{"compound": "RuTc", "space_group": "#187", "method": "r2SCAN", "compression modulus [GPa]": 334}
{"compound": "Ti2TaMo2", "space_group": "R-3m", "method": "r²SCAN+rVV10", "shear modulus [GPa]": 67, "Young's modulus E [GPa]": 180}
{"compound": "Ti6O", "space_group": "#163", "method": "r2SCAN", "calculated density [g cm⁻³]": 4.73, "energy relative to competing phases [meV per atom]": -12, "atomization energy per atom [eV per atom]": 5.31, "density of states at the Fermi level [per eV per atom]": 0.53}
{"compound": "Ga2Co3Fe3", "space_group": "#47", "method": "OFR2", "average volume per atom [Å^3/atom]": 11.4}
{"compound": "Sr4SbAsO", "space_group": "#107", "method": "r²SCAN+rVV10", "calculated density [g cm⁻³]": 4.62, "energy relative to competing phases [meV per atom]": -1, "atomization energy per atom [eV per atom]": 4.22}
{"compound": "NaCl-type lutetium bismuthide", "method": "r2SCAN", "calculated VBM–CBM gap [eV]": 0.00, "experiment": "band gap 0 eV (metallic, no gap)"}
{"compound": "Zn2Pt3Tb", "space_group": "#194", "method": "r2SCAN", "average volume per atom [Å^3/atom]": 16.9}
{"compound": "Ti3B4", "space_group": "#71", "method": "r2SCAN", "formation energy from the elements [eV per atom]": -0.99}
{"compound": "NaBa4B3N6", "space_group": "Im-3m", "method": "r2SCAN", "calculated density [g cm⁻³]": 4.62, "energy relative to competing phases [meV per atom]": -39, "atomization energy per atom [eV per atom]": 5.22, "experiment": "density 4.61 g/cm³ (cubic, calculated from X-ray cell)"}
{"compound": "dibromodichlorosilane", "space_group": "#14", "method": "DD-RSH-CAM with spin-orbit coupling", "offset of the lowest direct gap above the band gap calculated with DD-RSH-CAM [eV]": 0.00}
{"compound": "chalcopyrite silver indium telluride", "method": "G0W0 from r²SCAN (with r²SCAN's spin-orbit coupling added)", "calculated direct bandgap E_g,dir (G0W0 with SOC) [eV]": 0.82, "calculated minimum direct gap minus fundamental gap from G0W0 with spin-orbit coupling [eV]": 0.00}
{"compound": "Sr2YSbO6", "space_group": "P21/c", "method": "r2SCAN", "calculated density [g cm⁻³]": 5.69, "energy relative to competing phases [meV per atom]": -72, "atomization energy per atom [eV per atom]": 5.67}